Calculated properties

r2SCAN+D4 gives Ba2YCu3O7 (Y-123) (Pmmm, No. 47) (remark: in its own antiferromagnetic order) a net magnetization of 0.00 μ_B/atom.
revPBE+D3 predicts that orthorhombic beryllium silicon nitride (Pna21, No. 33) has an effective isotropic shear modulus μ of 180 GPa, an orientation-averaged Young's modulus of 430 GPa, a Poisson coefficient ν in the isotropic approximation of 0.194, an elastic tensor component C11 of 514 GPa, an elastic tensor component C12 of 130 GPa and an elastic tensor component C13 of 81.0 GPa.
revPBE+D3 predicts that trirutile zinc tantalate has an average volume per atom of 11.6 Å^3/atom. Experimentally, ZnTa2O6 (Pbcn) has a volume of 11.32 Å³/atom (diffraction).
revPBE gives hcp chromium monohydride an average volume per atom of 6.8 Å^3/atom.
MS2 predicts that CuP2 (P21/c) has an a-axis length of 5.761 Å, a lattice constant b of 4.772 Å, a length of lattice vector c of 7.462 Å and an angle between the a and c axes of 112.72 °. In the lab, CuP2 (P21/c) shows a = 5.8, b = 4.806, c = 7.526 Å (X-ray diffraction, on the paper's own axes).
BLYP predicts that natrotantite (Ta4Na2O11) has a ΔE_f of -2.89 eV/atom.
PBEsol predicts that RuO2 (ruthenium oxide) (P42/mnm, No. 136) has a ΔE_f of -1.11 eV/atom. Experiment gives it a formation enthalpy of -305.1 kJ/mol (298 K, Kubaschewski thermochemical tables).
BEEF-vdW gives Pb2RbCl5 (P21/c, No. 14) an average volume per atom of 31.5 Å^3/atom.
optB86b-vdW gives rock-salt cobalt monoxide (remark: in its own antiferromagnetic order) a net magnetization of 0.00 μ_B/atom.
PBEsol gives zircon-type ytterbium orthophosphate an a-axis length of 6.834 Å and a length of lattice vector c of 5.984 Å. Experiment gives it a = 6.824, c = 5.98 Å (zircon).
r2SCANh predicts that fergusonite lanthanum niobate (C2/c, No. 15) has a ΔE_f of -3.45 eV/atom.
BEEF-vdW gives TiOCl (titanium(III) oxychloride) (Pmmn, No. 59) an a-axis length of 3.337 Å, a lattice constant b of 3.906 Å and a length of lattice vector c of 8.321 Å. Experimentally, it has a = 3.786, c = 8.045 Å (orthorhombic undistorted, diffraction, on the paper's own axes).
r2SCAN+rVV10 gives AlSb (aluminum antimonide) a static ε_r of 11.3. When AlSb (F-43m) is measured, the static permittivity is 11 (zincblende).
rVV10 gives Bi2MnTe4 (manganese bismuth telluride) (R-3m, No. 166) a Mn spin moment of 4.23 μB. In experiments on it, the ordered moment is 4.04 μB (for Mn, 10 K, neutron powder diffraction).
r2SCAN+rVV10, corrected for spin-orbit coupling gives KV2O13I3 (Ima2, No. 46) a ΔE_f of -1.30 eV/atom.
PBE+D3 gives CuAl2-type iron digermanide a ΔE_f of -0.16 eV/atom.